First-principles data

tetragonal SiGe (I-4m2, #119), 3 + 3 superlattice / HSE06 / calculated band gap: 1.09 eV; vs measured: Si0.5Ge0.5 (alloy, amorphous): optical gap 1.45 eV (film, hydrogenated a-Si,Ge:H, about 50 at.% Ge, glow discharge, Tauc plot)
monoclinic NbTaPSbS2 (Pm, #6), 2 + 2 superlattice / PBE / formation energy: -0.63 eV per atom
monoclinic ZnCd3S2TeSe (Pm, #6), 1 + 1 superlattice / r2SCAN / calculated band gap: 0.96 eV
CrSiMo2N4 (P-6m2), 1 + 1 superlattice / SevenNet-0 (machine-learned potential) / highest zone-centre vibration of the computed cell: 743.4 cm⁻¹
GaSe (gallium(II) selenide), two-dimensional (2D) nanosheet, two layers, parallel, Se over Se / PBEsol+D3(BJ) / ionization energy: 5.49 eV
WTe2 (tungsten telluride), two-dimensional (2D) nanosheet, two layers, turned 180°, Te over W / PBE / ionization energy: 4.63 eV
orthorhombic aluminum gallium nitride (AlGaN2) (Pmm2, #25), 3 + 3 superlattice / PBE / density: 4.623 g/cm³ / mean distance to the nearest neighbour: 1.922 Å / lattice constant a: 3.163 Å / lattice constant b: 9.498 Å / lattice constant c: 4.473 Å / mean distance from Al to its 4 nearest neighbours: 1.914 Å
HfTiSe2TeS (P3m1), 2 + 2 superlattice / r2SCAN+D3(BJ) / formation energy: -1.35 eV per atom
orthorhombic VTaCN (Pmm2, #25), 2 + 2 superlattice / PBEsol / mean distance from C to its 6 nearest neighbours: 2.163 Å
monoclinic Pb2Sn2S2SeTe (Pm, #6), 2 + 2 superlattice / LDA (remark: doubtful: it includes the strain energy of another functional's geometry) / formation energy: -0.42 eV per atom
rhombohedral Al2AsP (R3m, #160), 1 + 1 superlattice / PBEsol / hole mass (harmonic mean over directions): 0.278 m_e / shear modulus (Hill average): 42.50 GPa / Young's modulus (Hill average): 108.2 GPa / Poisson's ratio (Hill average): 0.273 / Vickers hardness (empirical estimate): 6.417 GPa / longitudinal speed of sound in a polycrystal: 6.660 km/s
tetragonal BaSrTi2O6 (BST50) (P4/mmm, #123), 1 + 1 superlattice / LDA / volume: 12.0 Å³ per atom
tetragonal CrS2 (chromium disulfide) (I-42d, #122) / TPSS (remark: doubtful: the average over energy may be far from the value at the Fermi level itself, and can even change the other way) / density of states within about 0.4 eV of the Fermi level: 0.399 states/eV per atom / spin polarisation near the Fermi level: 90.99 %
monoclinic Zr4S4SeTe3 (Cm, #8) / SevenNet-0 (machine-learned potential) / bulk modulus: 25 GPa
tetragonal cesium tin cadmium iodide (Cs2SnCdI6) (P4/m, #83) / PBE / lattice constant a: 8.525 Å / lattice constant c: 6.353 Å / density: 4.526 g/cm³ / mean distance to the nearest neighbour: 3.243 Å / mean distance from Cs to its 8 nearest neighbours: 4.117 Å
trigonal scandium indium oxide (ScInO3) (P3m1, #156), 1 + 1 superlattice / PBEsol / formation energy: -2.54 eV per atom
W2ReMoSe8 (P-6m2), 2 + 2 superlattice / PBE / magnetic moment: 0.03 μB per atom
tetragonal BiCd2Ba2AsF2 (P4mm, #99), 1 + 1 superlattice / PET-MAD-S 1.6 (machine-learned potential) / shear modulus (Hill average): 22.19 GPa / Young's modulus (Hill average): 56.41 GPa / highest zone-centre vibration of the computed cell: 233.9 cm⁻¹ / Poisson's ratio (Hill average): 0.271 / longitudinal speed of sound in a polycrystal: 3.232 km/s / transverse speed of sound in a polycrystal: 1.811 km/s
tetragonal Al2SbAs (P-4m2, #115), 1 + 1 superlattice / PBE / bulk modulus: 57 GPa
orthorhombic In3PAs2 (Imm2, #44) / LDA / volume: 26.4 Å³ per atom
hexagonal tantalum tin carbide (TaSnC2) (P6_3mc, #186) / PBEsol / density: 8.896 g/cm³ / mean distance to the nearest neighbour: 2.100 Å / lattice constant a: 3.447 Å / lattice constant c: 11.74 Å / mean distance from Sn to its 4 nearest neighbours: 2.190 Å
monoclinic Ni2RuPdGe2Si2 (Pm, #6), 1 + 1 superlattice / PBE / density of states within about 0.4 eV of the Fermi level: 0.300 states/eV per atom / shear modulus (Hill average): 77.90 GPa / Young's modulus (Hill average): 200.3 GPa / highest zone-centre vibration of the computed cell: 400.3 cm⁻¹
trigonal MoTiSiGe (P3m1, #156), 1 + 1 superlattice / r2SCAN / formation energy: -0.28 eV per atom
hexagonal niobium molybdenum sulfide (NbMoS4) (P-6m2, #187) / LDA (remark: doubtful: it includes the strain energy of another functional's geometry) / formation energy: -1.16 eV per atom
MoS2 (molybdenum disulphide), two-dimensional (2D) nanosheet, two layers, turned 180°, S over a hollow / LDA / calculated band gap: 1.20 eV
GaInSeTe, two-dimensional (2D) nanosheet / r2SCAN+D3(BJ) (remark: doubtful: it includes the strain energy of another functional's geometry) / formation energy: -0.42 eV per atom
rhombohedral silver yttrium fluoride (AgYF4) (R-3m, #166) / LDA / electron effective mass: 0.55 electron masses
WSSe, two-dimensional (2D) nanosheet / vdW-DF / formation energy: -0.59 eV per atom
cubic SrH2 (strontium hydride) (Fm-3m, #225) / r2SCAN+D3(BJ) / volume: 16.5 Å³ per atom; vs measured: SrH2 (Pnma): volume 14.93 Å³/atom (293 K, diffraction)
tetragonal Co2NiPtCu4 intermetallic (P4mm, #99), 2 + 2 superlattice / PBE / density: 10.70 g/cm³ / mean distance to the nearest neighbour: 2.526 Å / lattice constant a: 2.626 Å / lattice constant c: 28.18 Å / mean distance from Ni to its 12 nearest neighbours: 2.530 Å / mean distance from Pt to its 12 nearest neighbours: 2.647 Å
hexagonal Ga2V4PN (P-6m2, #187), 2 + 2 superlattice / SCAN / density of states within about 0.4 eV of the Fermi level: 0.708 states/eV per atom
orthorhombic Si2CGe (Pmn2_1, #31) / GFN1-xTB (tight binding) / volume: 17.0 Å³ per atom